Computed values

When the Zn<sub>2</sub>RhTi<sub>3</sub> (110) surface (P4mm) (8.8 Å slab) is calculated with HSE12s+SOC, the calculated band gap is 0.0 eV.
When V<sub>2</sub>Co<sub>2</sub>O<sub>7</sub> (C2/m) is calculated with HSE06, the volume is 12 Å³ per atom. When V2Co2O7 (P21/c) is measured, the volume is 11.71 Å³/atom (diffraction).
We ran HSE06 on Mg<sub>2</sub>K<sub>2</sub>AsSb (P4mm) and found that its elastic constant C44 is 13.35 GPa, its Poisson's ratio (Hill average) is 0.224, its longitudinal speed of sound in a polycrystal is 4.046 km/s, its transverse speed of sound in a polycrystal is 2.412 km/s and its elastic Debye temperature is 257.4 K.
We ran PET-MAD-S 1.6 (machine-learned potential) on Mo<sub>2</sub>Ta<sub>5</sub> (R-3m) and found that its volume is 17 Å³ per atom.